Computed values

HSE06 hybrid DFT run on monoclinic trititanium pentoxide (space group C2/m, no. 12) finished: mean atomic volume = 11.1 Å³ per atom [measured: volume = 10.93 Å³/atom (diffraction)]
r2SCAN meta-GGA run on rhombohedral Sn2TaTi2C2 (space group R-3m, no. 166) finished: mean atomic volume = 15.1 Å³ per atom
r2SCANh run on trigonal Ga15AgAs15I (space group P3m1, no. 156) finished: mean atomic volume = 23.4 Å³ per atom
r2SCAN meta-GGA run on SC16 gallium arsenide (space group Pa-3, no. 205) finished: mean atomic volume = 21.1 Å³ per atom [measured: GaAs (F-43m): volume = 22.59 Å³/atom (diffraction)]